Simulation summary

- YScF6 (space group Fm-3m), Zr substituting for Y, 1 in 4: r²SCAN substitution energy E_sub 3.40 eV
- ordered In0.75Ga0.25P (space group R3m), neutral In-on-P antisite defect (In_{P}) (site 2 of 4), 32-atom cell, from the pure elements: PET-OMat-S (machine-learned potential) E_form 2.07 eV
- TiCoNiSi2(100) surface (space group I-4m2), 5.4 Å film: PBE (remark: doubtful: it includes the strain energy of another functional's geometry) γ_surf 2.26 J m⁻²
- wurtzite CuCl(11-20) surface (space group P63mc), 5.6 Å film: PBEsol electron affinity χ 3.42 eV
- ordered Hf0.5Zr0.5O2 (space group P21): HSE06@PBE theoretical largest spacing between adjacent energy levels near the Fermi level 6.027 eV, theoretical HOMO-LUMO gap 6.027 eV
- WMoN2 (space group P63/mmc), (11-20) surface, 5.6 Å film: PBE average DOS within approximately ±0.2 eV of the Fermi level 0.524 states/eV per atom
- BiPd (space group P63/mmc): PBE average DOS within approximately ±0.2 eV of the Fermi level 0.486 states/eV per atom, average electron speed at the Fermi level 8.364 10⁵ m/s
- CSi5 (space group C2/m): PBEsol average DOS within approximately ±0.4 eV of the Fermi level 0.094 states/eV per atom
- Cs4SnS4 (space group P-43m), N substituting for S, 1 in 16: PBE substitution energy E_sub 4.12 eV
- In5GaN6 (space group P31m): r2SCAN+D3(BJ) theoretical direct band gap 0.291 eV
- MnCr2O4 (space group F-43m), substitutional Sn on the Cr site (Sn_{Cr}), 1 in 8: PBEsol (remark: doubtful: the moment doesn't fit the electron count, so bands are partly filled on this k-mesh) total magnetic moment per cell 20.21 μ_B, largest local spin magnetic moment μ_spin 3.764 μ_B
- Ca2Y2CAs2 (space group P-6m2), substitutional N on the C site (N_{C}), 1 in 4: r²SCAN (remark: doubtful: the average over energy may be far from the value at the Fermi level itself, and can even change the other way) average DOS within approximately ±0.4 eV of the Fermi level 0.154 states/eV per atom
- Ti6AlTlN2 (space group Fm-3m): PBE a-axis lattice constant 8.341 Å
- SnP (space group P-3m1): BLYP average DOS within approximately ±0.2 eV of the Fermi level 0.119 states/eV per atom
- ScGaAl2N4 (space group Pm), neutral N vacancy (next to 1 Al, 2 Ga and 1 Sc), 32-atom cell, from the pure elements: MACE-MPA-0 (machine-learned potential) E_form 3.06 eV
- CsO3Cl(100) surface (space group Pmn21), 13.1 Å film: PBEsol (remark: doubtful: it includes the strain energy of another functional's geometry) γ_surf 0.14 J m⁻²
- ThPTe (space group P4/nmm): r2SCAN+SOC average volume per atom 26.6 Å³/atom
- ordered Sn1.5GeSi0.5N4 (space group Pm), neutral missing Ge atom (v_{Ge}) (site 2 of 2), 28-atom cell, from the pure elements: PET-OMat-S (machine-learned potential) E_form 7.99 eV
- L12 AuCu3: PW91 average DOS within approximately ±0.2 eV of the Fermi level 0.278 states/eV per atom
- Fe2PtNi9 (space group P-3m1): r²SCAN average DOS within approximately ±0.4 eV of the Fermi level 0.822 states/eV per atom, spin polarisation near the Fermi level -60.86 %, largest local spin magnetic moment μ_spin 3.214 μ_B
- ordered InP0.4As0.6(11-20) surface (space group R3m), 8.5 Å film: r²SCAN theoretical direct band gap 1.374 eV; vs lab value: InP0.4As0.6 (alloy, F-43m): band gap = 0.79 eV (film, 77 K, photoluminescence)
- FeAs2 (space group Pnnm), substitutional S on the As site (S_{As}), 1 in 16: PBEsol a-axis lattice constant 5.210 Å, b-axis lattice constant 5.882 Å, c 2.863 Å, average distance from the impurity site to the 4 nearest atoms 2.305 Å, relative change in volume per atom -0.560 %
- Na2LiSn (space group P63/mmc): PET-OMat-S (machine-learned potential) average volume per atom 27.3 Å³/atom
- ordered Hf0.5Zr0.5S2(100) surface (space group I-4m2), 10.1 Å film: HSE06@PBE electron affinity χ 4.67 eV